With r2SCAN meta-GGA, we obtain for PaCF (space group P6_3mc, No. 186) a computed energy gap of 0.84 eV.

With r2SCAN meta-GGA, we obtain for TiAs2 (space group Pnnm) an atomic volume of 17.2 Å³/atom.

With r2SCAN meta-GGA, we obtain for W2Os2Pt (space group Cmcm, No. 63) an atomic volume of 14.9 Å³/atom.

Calculations on LiAs (space group P21/c) with HSE06 hybrid DFT yield a computed min. direct gap of 1.24 eV.

Calculations on Sr(H2PO2)2 (space group C2/c) with PBEsol ΔSCF, scaled to measurement yield a lowest Ce³⁺ 4f–5d absorption energy of 3.76 eV and an E_em(Ce³⁺, 5d → 4f) of 3.48 eV.

With HSE (33% exact exchange) defect energies in mass action, we obtain for a solid solution of 40% GaP in GaAs, doped to 10^17.9 cm⁻³ with Be and to 10^20.5 cm⁻³ with Sb (growth at 1000 °C, anion share 0.5) (remark: in holes, at the solubility limit) a log10 of the maximum achievable doping in cm⁻³ of 19.86.

With r2SCAN meta-GGA, we obtain for BaSO4 (barium sulfate) (space group I-42m, No. 121) a net magnetic moment μ of 0.00 μB/atom.

Calculations on the (10-12) facet of Li2TiCl6 (space group P-31m, No. 162) with r²SCAN+rVV10 yield a γ_surf of 0.19 J m-2.

Calculations on ZrNCl (zirconium nitride chloride) (space group R-3m, No. 166) with r²SCAN+rVV10 yield a ρ of 4.50 g/cm³, a signed distance to the hull of all other phases (positive above) of -194 meV/atom and a cohesion energy of 6.22 eV/atom.

Calculations on Au3TaTe4 (space group P-43m, No. 215) with r²SCAN+rVV10 yield an E_f of -0.19 eV/atom.

Calculations on ZnTe:As (N_As = 10^16.9 cm⁻³, T_growth = 700 °C, anion share = 0.5) with our DFT code (r²SCAN) yield a log10 hole carrier concentration (cm-3) of 17.67 and a chemical potential excess over saturation of -0.946 eV.

With VASP (mBJ), we obtain for 10 µm of 4H-C, doped to 1e16 cm⁻³ a breakdown voltage V_B of 2320 V, a field strength for an electron impact ionisation rate of 10⁴ per cm of 6.45 MV/cm and a minimum hole energy for impact ionisation of 7.29 eV.

Calculations on GaN: GaN with 2 N and 2 H added, in charge state +2, structure 43a6ac with our DFT code (PBEsol) yield an energy referenced to the starting point of -3.65 eV.

With r²SCAN+rVV10, we obtain for MoNi4 (space group I4/m, No. 87) a net magnetic moment μ of 0.00 μB/atom.

Calculations on the (0001) facet of SrPt2 (space group P6/mmm, No. 191) with DFT (PBE) yield a γ_surf of 1.00 J m-2.

Calculations on Na5ICl4 (space group I4/m) with r2SCAN meta-GGA yield an E_ST (hole) of 0.98 eV and a depth of the in-gap state of the self-trapped hole of 2.62 eV.